First-principles data

Zn₄In₃Al₅Se₁₆ (P-4) | r2SCAN+rVV10 | volume per atom: 25 Å³/atom
Y₂O₂Te(1 0 5) surface (I4/mmm) | r2SCAN+rVV10 | surface energy σ: 1.0 J/m²
Pt6In4B (R-3m) | r2SCAN | enthalpy of formation: -0.5 eV per atom
HgCdO2 (C2/m), (11-1) surface | r2SCAN+rVV10 | ionization potential: 5.5 eV
PbFCl-type LaSF | r2SCAN+D4 | calculated Eg (direct): 1.85 eV [measured: optical gap = 3.0 eV (tetragonal, PbFCl type, diffuse reflectance)]
BP containing 10^19 Be atoms/cm³, grown at 1100 °C and anion richness 0.35 (0 = anion-poor, 1 = anion-rich) | HSE (25% exact exchange, 33% in cubic BN) defect energies in mass action (remark: in holes, at the solubility limit) | log₁₀(doping limit/cm⁻³): 18.72
Al2CO (I-42d) | HSE06+D3 | volume per atom: 11 Å³/atom
1T-TiS2 (P-3m1) | vdW-DF-cx | sliding barrier ΔE_slide: 4.67 meV/Å^2
Y₃PtTeI₂ (R3m) | r2SCAN+rVV10 | ρ: 6.47 g cm⁻³ | energy above the convex hull of competing phases: 47 meV atom⁻¹ | cohesive energy of the solid: 4.95 eV per atom | density of states at the Fermi level: 0.57 per eV per atom
Ba₂AuAl(1 0 2) surface (P2₁/m) | r2SCAN | work function Φ: 2.7 eV
Li₃BiS₄ (P6₃/mmc) | r2SCAN+rVV10 | energy above the convex hull of competing phases: 27 meV atom⁻¹
threefold-coordinated oxygen vacancy adjacent to Ta and Sr in HfO₂ at Δμ(O) = −3 eV | VASP (HSE06 single points, Freysoldt) | first-electron thermal trap depth below the CBM: 1.76 eV | effective electron correlation energy U: 0.308 eV | E_bind: 2.29 eV
Pt₃In₈(1 1 1) surface (Pm-3m) | r2SCAN+rVV10 | work function Φ: 4.0 eV
Zn₄P₆N₁₂S (I-43m) | r2SCAN | shear elastic modulus: 87 GPa | Young's modulus E: 223 GPa
Yb₂Pd₂Cd (P4/mbm) | r2SCAN+rVV10 (remark: the magnetic order is undecided) | maximum on-site magnetic moment: 0.28 Bohr magnetons | spontaneous magnetization: 0.06 T | absolute DOS spin polarization at EF: 72 % | magnetic energy difference ΔE = E_other − EFM (lowest-energy other order): 1 meV per magnetic atom
Ca₂BiI (R-3m) | r2SCAN | ρ: 4.80 g cm⁻³ | energy above the convex hull of competing phases: 21 meV atom⁻¹ | cohesive energy of the solid: 3.29 eV per atom
Zn₂P₂S₆ (C2/m) | r2SCAN+D4 | ρ: 3.22 g cm⁻³ | energy above the convex hull of competing phases: 0 meV atom⁻¹ [measured: density = 3.207 g/cm³ (monoclinic, calculated from X-ray cell)]
dolomite-type CaSn(BO₃)₂ | r2SCAN+rVV10 | volume per atom: 11 Å³/atom [measured: volume = 10.96 Å³/atom (diffraction)]
Y₂O₂(SeO₃) (Pnma) | r2SCAN+rVV10 | calculated band gap: 4.3 eV
La₂RuTl (P4/mmm) | r2SCAN+rVV10 | enthalpy of formation: -0.3 eV per atom
RbAl(SO₄)₂ (P-3m1) | r2SCAN | volume per atom: 14 Å³/atom
C point defect in the Al₂₄Ga₁₂N₃₆ host | VASP (PBE+U) | Et − Ev: 1.521 eV | log₁₀ of the hole capture rate constant: -9.58 cm³/s | DLTS peak temp.: 766 K | radiative Cn: 0.500 10⁻¹³ cm³/s
antiperovskite Li₃OCl(1 0 0) surface | band alignment in G0W0 (on r2SCAN's bands) | G0W0 ionization potential: 7.38 eV | G0W0 electron affinity of the most stable surface: -0.50 eV
LaNiAl(1 0 0) surface (C2/m) | RPBE | adsorption energy of intact N₂ (RPBE): -0.70 eV
PbAsO₃Cl(0001) surface (R-3) | r2SCAN+rVV10 | semilocal IP: 7.59 eV | electron affinity at the semilocal level: 4.02 eV
K₈(O₂)(PO₄)₂ (C2/m) | r2SCAN | calculated band gap: 3.0 eV
HoTcSi(1 0 1) surface (Pnma) | PET-MAD | E_ads(N₂, molecular) (MLIP energies and geometries): -1.61 eV
YPtSb (Pnma) | r2SCAN | enthalpy of formation: -1.2 eV per atom
Li₂WO₄ (Fd-3m) | r2SCAN | enthalpy of formation: -2.4 eV per atom [measured: Li2WO4 (R-3): formation enthalpy = -1603 kJ/mol, or -2.373 eV/atom]
BaZnO2 (P3121), (01-12) surface | r2SCAN+rVV10 | surface energy σ: 1.0 J/m²
HgAlP₃O₉ (P-6c2) | r2SCAN | enthalpy of formation: -2.3 eV per atom
Li2PtH6 (Fm-3m) | HSE06 | calculated band gap: 3.9 eV